DFT results

We ran DFT (r2SCAN) on Rh4PbBi in F-43m and found that its calculated energy band gap is 0.0 eV.
We ran r2SCAN+rVV10 on LiInI in P-1 and found that its calculated energy band gap is 0.0 eV.
When K4HfO4 in C2/c is calculated with hybrid DFT (HSE06), the calculated energy band gap is 4.6 eV.
We ran hybrid DFT (HSE06) on Li3SnSb3Te7 in R3 and found that its calculated energy band gap is 0.7 eV.
We ran hybrid DFT (HSE06) on Ca3SiO in R-3m and found that its calculated energy band gap is 1.2 eV. When Ca3SiO (Pnma) is measured, the band gap is 0.87 eV (powder, diffuse reflectance).
We ran hybrid DFT (HSE06) on Sr2CdO2Cl2 in C2/m and found that its calculated energy band gap is 4.8 eV.
When Swarts reagent (SbF3) in Ama2 is calculated with hybrid DFT (HSE06), the calculated energy band gap is 5.9 eV. As measured, it has an optical gap of 4.3 eV (UV-vis-NIR absorption edge).
We ran vdW-DF3-opt2 on MgGaBr3 in R-3 and found that its calculated energy band gap is 3.0 eV.
When BeNiF6 in R-3 is calculated with r2SCAN+U, the calculated energy band gap is 2.0 eV.
We ran hybrid DFT (HSE06) on silver mercuric iodide (Ag2HgI4) in I-42m and found that its calculated energy band gap is 2.1 eV. In the lab, Ag2HgI4 (I-4) shows a band gap of 2.45 eV (nanostructure, diffuse reflectance).
We ran hybrid DFT (HSE06) on CuScTe2 in P21/m and found that its calculated energy band gap is 0.7 eV.
We ran hybrid DFT (HSE06) on SnI2 in P-3m1 and found that its calculated energy band gap is 2.3 eV. As measured, SnI2 (C2/m) has a band gap of 2.4 eV.
We ran hybrid DFT (HSE06) on Si(NH2)F3 in C222_1 and found that its calculated energy band gap is 8.9 eV.
We ran r2SCAN+rVV10 on Ti3AuN in Pm-3m and found that its calculated energy band gap is 0.0 eV.
We ran r2SCAN+rVV10 on In2Se2S in Cc and found that its calculated energy band gap is 1.4 eV.
When SrMg2N2 in P63/mmc is calculated with DD-r2SCANH with spin-orbit coupling, the calculated energy band gap is 3.4 eV.